{"formula": "ZrSiC2", "sg": "P63mc", "xc": "PET-MAD-S 1.6 (machine-learned potential)", "V/N [A^3/atom]": 13}
{"formula": "Zr2CN", "sg": "C2/m", "case": "(010) surface plane, film thickness 6.6 Å", "xc": "DFT-PBE", "work function φ [eV]": 3.2}
{"formula": "NbSnS3Se", "sg": "Cm", "xc": "r2SCAN+SOC", "density of states within about 0.4 eV of the Fermi energy [states/eV per atom]": 0.244}
{"formula": "Ba2GeSi", "case": "film with its surfaces parallel to the (010) planes, thickness ≈ 8 Å, indices referred to the ordered cell", "xc": "PBE+D3(BJ)", "density of states within about 0.2 eV of the Fermi energy [states/eV per atom]": 0.886}
{"formula": "GaAlSbBi", "sg": "R3m", "xc": "DFT-PBE", "length of lattice vector a [Å]": 4.472, "c-axis lattice parameter [Å]": 21.95}
{"formula": "In3PAs2", "sg": "Imm2", "xc": "DFT-PBEsol", "bulk elastic modulus [GPa]": 59}
{"formula": "Ga4SeS3", "sg": "P3m1", "case": "with -0.8% equibiaxial strain applied parallel to (0001)", "xc": "rev-vdW-DF2", "length of lattice vector a [Å]": 3.620, "c-axis lattice parameter [Å]": 15.74}
{"formula": "chalcopyrite CuInSe2", "sg": "I-42d", "case": "(110) surface, 8.2 Å film", "xc": "DFT-r2SCAN", "VBM depth below vacuum [eV]": 5.2, "measured": "CuInSe2 (I-42d): ionisation energy 5.65 eV (single crystal, (011) face, photoelectron spectroscopy)"}
{"formula": "yttrium orthoaluminate (YAlO3)", "sg": "R-3c", "case": "(11-20) surface plane, film thickness 10.6 Å", "xc": "RPBE", "VBM depth below vacuum [eV]": 6.2}
{"formula": "half-Heusler titanium cobalt antimonide", "sg": "F-43m", "xc": "DFT-PBE", "remark": "doubtful", "average electronic part of the relative permittivity": 20.39, "polarization-averaged long-wavelength refractive index": 4.516}
{"formula": "iridium (Ir)", "case": "substitutional Pd, 1/27 substitution", "xc": "PET-OMAD-S (machine-learned potential)", "ΔE_sub [eV]": 0.4}
{"formula": "indium phosphide (InP)", "case": "(110) surface plane, film thickness 12.5 Å", "xc": "DFT-r2SCAN", "VBM depth below vacuum [eV]": 5.4, "measured": "ionisation energy 5.77 eV (single crystal, (110) face, 1x1 surface)"}
{"formula": "Y3ScIn4Al4N12", "sg": "P3m1", "xc": "HSE03", "calculated maximum bandgap in the neighbourhood of the Fermi energy [eV]": 2.461, "calculated E_LUMO − E_HOMO [eV]": 2.461}
{"formula": "HfZrTi2N4", "sg": "Cmmm", "case": "vanadium dopant on a Hf site, 1/4 substitution", "xc": "DFT-PBE", "length of lattice vector a [Å]": 6.250, "b [Å]": 8.791, "c-axis lattice parameter [Å]": 3.118, "average distance from the impurity site to the 6 nearest atoms [Å]": 2.151, "per-atom volume change ΔV/V_0 [%]": -1.704}
{"formula": "2H-SnS2", "sg": "P-3m1", "case": "sheet, 2 layers", "xc": "PBE0@PBE", "calculated E_gap [eV]": 3.0, "measured": "SnS2 (P-3m1): band gap 2.27 eV (monolayer)"}
{"formula": "Zn2PI", "sg": "R3m", "case": "(11-20) surface plane, film thickness 8.1 Å", "xc": "revPBE", "VBM depth below vacuum [eV]": 5.3}